First-principles data

AgTe2Se (space group I4/mmm), ε_[001] = -4.5%, uniaxial; r²SCAN; average volume per atom 25 Å^3/atom
SiC (space group P3m1); GGA-PBEsol; average volume per atom 10 Å^3/atom; vs experiment: SiC (R3m): volume = 10.36 Å³/atom (diffraction)
RuPtGeSi (space group Pmn21); r²SCAN; average volume per atom 15 Å^3/atom
YGaIn2Te6 (space group P-6m2); MACE-MPA-0 (machine-learned potential); average volume per atom 36 Å^3/atom